Calculated properties

PW91 gives HfMoCO (P3m1, trigonal) an energy of formation of -1.03 eV per atom.
In the lab, unstrained SnS2 (P-3m1) shows a highest zone-centre phonon of 339 cm⁻¹ (single crystal, room-temperature far-infrared reflectivity). LDA predicts that 1T-tin(IV) sulfide (biaxial ε∥ = -1%, (0001) plane) (remark: without LO-TO splitting) has a top optical phonon of 345 cm⁻¹.
r²SCAN predicts that NbWMo2 (Fm-3m, cubic) has an energy of formation of -0.11 eV per atom.
LDA gives tetragonal Zr2Fe a density of states within about 0.2 eV of the Fermi level of 0.991 states/eV per atom.
In the lab, ZnTe (F-43m) shows an electron mobility of 340 cm²/(V s) (zincblende, 300 K, intrinsic) and a hole mobility of 100 cm²/(V s) (zinc blende, approximate). PBEsol on HSE06 bands with spin–orbit coupling gives ZnTe (zinc telluride) an electron mobility at 300 K (mean over directions) of 1420 cm²/(V s), an electron mobility at 300 K (along the stress) of 1420 cm²/(V s), an electron mobility at 300 K (across the stress, on average) of 1420 cm²/(V s), a hole mobility at 300 K (mean over directions) of 168.0 cm²/(V s), a hole mobility at 300 K (along the stress) of 168.0 cm²/(V s) and a hole mobility at 300 K (across the stress, on average) of 168.0 cm²/(V s).
GGA-PBEsol gives half-Heusler HfPdSn (F-43m, cubic) a Poisson's ratio (Hill average) of 0.299, a longitudinal speed of sound in a polycrystal of 4.543 km/s, a transverse speed of sound in a polycrystal of 2.431 km/s and an elastic Debye temperature of 294.8 K.
GGA-PBE predicts that W2NbC3 (P-6m2, hexagonal) has a volume of 10.9 Å³ per atom.
GGA-PBEsol predicts that SrWO4 (strontium tungsten oxide) (I41/a, tetragonal) (keeping the CaWO4 lattice) has a mean distance to the nearest neighbour of 1.900 Å and a mean distance from the Sr site to its 8 nearest neighbours of 2.454 Å.
When Cr (Im-3m) at ambient pressure is measured, the bulk modulus is 160.2 GPa. GGA-PBEsol gives alpha-chromium metal (P = 6 GPa) a bulk modulus of 310 GPa.
GGA-PBEsol gives L12 Pd3Pt (Pm-3m) a transverse speed of sound in a polycrystal of 2.002 km/s and an elastic Debye temperature of 275.2 K.
GGA-PBEsol predicts that NaNCO (R3m, rhombohedral) (biaxial ε∥ = -1.5%, (0001) plane) has a hole mass (harmonic mean over directions) of 2.370 m_e, an energy relative to the unstrained cell of 1.102 meV/atom and a mean in-plane stress, positive in tension of -0.623 GPa.
LDA predicts that YGa2 (P6/mmm) (on the lattice of YSi2) has a lowest optical phonon at the zone centre (negative if imaginary) of 26.02 cm⁻¹.